Computed values

## orthorhombic palladium diselenide (Pbca, no. 61)
B3LYP results
remark: it relaxed far from the starting structure
maximum Gamma-point phonon wavenumber with the LO-TO correction: 269 cm⁻¹

## Ag<sub>8</sub>SnSe<sub>6</sub> (Pmn2<sub>1</sub>, no. 31)
DFT-HSE06 results
remark: it relaxed far from the starting structure
unit-cell parameter a: 8.035 angstrom
b lattice parameter: 7.913 angstrom
cell length c: 11.144 angstrom
observed: a = 11.07 Å (β', 298 K, on the paper's own axes)

## Heusler Ni<sub>2</sub>VGa
PBE0 results
net magnetization: 0.07 μB/atom

## trichromium dicarbide (Pnma, no. 62)
revTPSS results
unit-cell parameter a: 5.437 angstrom
b lattice parameter: 2.776 angstrom
cell length c: 11.363 angstrom
observed: a = 5.53 Å (oP20, on the paper's own axes)

## NaVSi2O6 (C2/c)
r2SCAN+rVV10 results
binding energy per atom relative to free atoms: 6.16 eV atom⁻¹

## α-niobium hemicarbide (Pnma, no. 62)
r2SCAN+rVV10 results
average volume per atom: 14.0 A^3/atom

## Cr2GeC MAX phase (P63/mmc)
HSE06+D3 results
spin moment per Cr atom: 2.30 μ_B

## rock-salt CoO (Fm-3m)
optB86b-vdW results
remark: the mean of the levels into which its lower symmetry splits it; the same as its TO mode, since it is a metal in this method
wavenumber of the LO mode at the zone centre: 364 cm⁻¹
observed: zone-centre LO phonon = 552 cm⁻¹ (rock-salt, 298 K, IR reflectance)

## Pb<sub>4</sub>V<sub>2</sub>O<sub>4</sub>(Se<sub>2</sub>O<sub>5</sub>)(SeO<sub>3</sub>)<sub>4</sub> (Fdd2, no. 43)
BEEF-vdW results
unit-cell parameter a: 12.513 angstrom
b lattice parameter: 26.099 angstrom
cell length c: 13.573 angstrom
observed: a = 12.215, b = 25.029, c = 13.015 Å (296 K, diffraction, on the paper's own axes)

## atokite (Pd<sub>3</sub>Sn)
DFT-HSE06 results
unit-cell parameter a: 3.999 angstrom
observed: a = 3.97 Å (cubic (fcc))

## manganous bromide (P-3m1, no. 164)
HSEsol results
unit-cell parameter a: 3.835 angstrom
cell length c: 6.568 angstrom
observed: a = 3.869 Å (CdI2 type)

## trilead tetraoxide (P4<sub>2</sub>/mbc, no. 135)
DFT-r2SCAN results
unit-cell parameter a: 8.902 angstrom
cell length c: 6.631 angstrom
observed: a = 8.815, c = 6.565 Å (minium, 298 K, X-ray diffraction)